Ba2GeSe4 in P2_1/m / r²SCAN-L / volume: 31.3 Å3/atom [lab value: volume = 30.72 Å³/atom (diffraction)]
Re3Se4Te2 in P-3m1 / rVV10 / volume: 22.4 Å3/atom
SnTi3C2Ge2 in Pmm2 / HSE06 / volume: 18.2 Å3/atom
TaNb2Au6 in R-3m, at 8 GPa / optB88-vdW / volume: 16.9 Å3/atom
KBC in P6_3/mmc / r²SCAN / volume: 11.6 Å3/atom
Ba3HfZrTiO9 in P3m1, (0001) biaxial strain, ε = +2% / r²SCAN / volume: 14.4 Å3/atom
Ti4Ir3RhSb4 in P-43m / PET-OMAD-S (machine-learned potential) / volume: 19.0 Å3/atom
Ti6MoW3Al2 in I4mm / BEEF-vdW / volume: 16.2 Å3/atom
Ti2NbAlC2 in P63mc / HSE06 / volume: 12.7 Å3/atom
CsRbCaF4 in I4mm / rSCAN / volume: 20.4 Å3/atom
K2BaCd2O4 in C2/m / MACE-MPA-0+D3(BJ) (machine-learned potential) / volume: 20.3 Å3/atom
double perovskite Ba2GdSbO6 / OFR2 / volume: 15.2 Å3/atom